Computed values

| formula | space group | case | theory | remark | IP [eV] | measured |
|---|---|---|---|---|---|---|
| scandium(III) sulfide | C2/m | (010) slab, 10.9 Å slab | vdW-DF-cx | - | 5.37 | - |
| ordered In0.5Ga0.5N | Cm | (010) slab, 15.1 Å slab | HSE06@PBE | - | 6.26 | - |
| AlAs2Ga2Sb | P3m1 | (11-20) slab, 8.2 Å slab | GGA-PBEsol | - | 4.91 | - |
| O4SiW | Cmmm | (100) slab, 12.7 Å slab | r2SCAN meta-GGA | - | 5.38 | - |
| Ga3Al2As4Sb | R3m | (11-20) surface, 4.1 Å film | vdW-DF-cx | - | 5.20 | - |
| MoNbReS6 | Cm | freestanding sheet, 2-layer | GGA-PBE | doubtful | 5.34 | - |
| zinc-blende CdTe | F-43m | (110) surface, 14.0 Å film | HSE06@PBE | - | 5.70 | ionisation energy = 5.8 eV ((110) face) |
| rutile titanium dioxide | P42/mnm | (100) slab, 11.5 Å slab | GGA-PBEsol | - | 7.65 | TiO2 (P42/mnm): ionisation energy = 8 eV ((110) face) |
| LaLuO3 | P3m1 | (11-20) surface, 3.8 Å film | GGA-PBE | - | 4.59 | - |
| Ge2Si3Sn | Imm2 | (010) slab, 8.1 Å thick hydrogen-passivated film | MS2 | - | 4.69 | - |
| LiBGeO4 | I-4 | (100) surface, 6.8 Å film | RPBE | - | 6.96 | - |
| gallium selenide | - | freestanding sheet | DFT-LDA | - | 5.88 | - |
| ordered In0.5Ga0.25Al0.25P | Cm | (010) slab, 10.0 Å slab | HSE06 hybrid DFT | - | 5.80 | - |
| ordered PbS0.5Se0.5 | P4/nmm | (100) slab, 6.4 Å slab | r2SCAN meta-GGA | - | 4.69 | - |
| In2SeS | R3m | sheet, 4 layers | PBE+D3(BJ) | doubtful | 5.89 | - |
| AsBrZr | P3m1 | freestanding sheet, 3-layer | PBE+D3(BJ) | doubtful | 3.95 | - |
| GeSiO4 | P21/c | (010) surface, 8.7 Å film | r2SCAN meta-GGA | - | 8.85 | - |
| Ga2NAs | R3m | (11-20) surface, 3.6 Å film | GGA-PBE | - | 5.40 | - |
| ordered BiSbSe1.5Te1.5 | Cm | freestanding sheet, 1 monolayer | GGA-PBEsol | doubtful | 5.57 | - |
| litharge (lead(II) oxide) | - | freestanding sheet, 2-layer | WC | - | 4.06 | - |
| cubic ruthenium ditelluride | - | (001) slab, 12.9 Å slab | PBE0@PBE | - | 5.79 | - |
| CaC2-type barium peroxide | - | (001) slab, 13.5 Å slab | LAK | - | 4.70 | - |
| rhombohedral boron nitride | - | freestanding sheet, 2-layer | DFT-LDA | doubtful | 6.06 | - |
| zinc-blende Si0.5Ge0.5 | - | (110) slab, 3.9 Å thick hydrogen-passivated film | GGA-PBE | - | 4.95 | - |